BaZnP (space group C2/m), (100) surface, 11.4 Å film by r2SCAN+SOC -> ionization energy 3.09 eV
MoNi₂Si₃ (space group R3m), W_Mo, 1 of 4 replaced by GGA-PBEsol -> substitution energy E_sub 0.39 eV
Ag₂AlGaS₄ (space group C2/m) by HSE -> theoretical band gap Eg 2.04 eV
CsZnAgS2 (space group Cmme) by r²SCAN -> volume 26.6 Å3/atom
TaNi₅ (space group F-43m), Fe_Ni (16-fold site), 1 of 20 replaced by GGA-PBEsol -> lattice parameter along the a axis 6.512 Å, ⟨d⟩ from the doped site to its 16 NNs 2.731 Å, change in cell volume per atom 0.480 %
SrRuGa, (101) slab, around 8 Å in thickness, indices relative to the ordered structure's axes, outermost Ga exchanged for Ge by GGA-PBEsol -> DOS within ~0.2 eV of EF 0.833 states/eV per atom
BaLaCuS₃ (space group Pnma), Cd_Cu, 1 of 8 replaced by r²SCAN -> theoretical maximum bandgap in the neighbourhood of the Fermi energy 1.270 eV, theoretical HOMO-LUMO energy gap ΔEHL 0.000 eV
ErTiGe (space group P4/nmm) by r²SCAN -> magnetic moment per atom 1.16 μ_B/atom; vs observed: saturation moment per atom = 2.767 μB (polycrystal, in a saturating field, 2 K, magnetisation isotherm up to 7 T)
Pd4CuGaAs (space group P4/mmm), neutral Pd-on-Ga antisite, 28-atom cell by r²SCAN -> average outward displacement of the defect's nearest neighbors 0.024 Å, maximum host-atom displacement Δr_max 0.104 Å
AlB3P4 (space group R3m), S substituting for P (site 3 of 4), 1 in 16 by AM05 (remark: doubtful: it includes the strain energy of another functional's geometry) -> substitution energy E_sub -0.55 eV
Bi₆S₁₁I (space group C2/m), near pair by HSE06+D3(BJ) -> theoretical maximum bandgap in the neighbourhood of the Fermi energy 1.962 eV, theoretical HOMO-LUMO energy gap ΔEHL 1.962 eV
Tl2InWO3F3 (space group R3) by r²SCAN -> volume 18.9 Å3/atom
ScMnRh₂ (space group P4/mmm), Zr_Sc, 1 of 8 replaced by r²SCAN -> substitution energy E_sub -0.05 eV
MgCd₂HgTe₄ (space group R3m) by HISS -> theoretical band gap Eg 1.38 eV
TaNb₄Se₂S₂ (space group C2/m) by HSE (remark: doubtful: it includes the strain energy of another functional's geometry) -> formation enthalpy -0.92 eV/atom
cubic BaZrO₃ (space group Pm-3m) by GW (G0W0@r2SCAN) -> theoretical maximum bandgap in the neighbourhood of the Fermi energy 4.829 eV, theoretical HOMO-LUMO energy gap ΔEHL 4.829 eV; vs observed: band gap = 5.3 eV (cubic perovskite)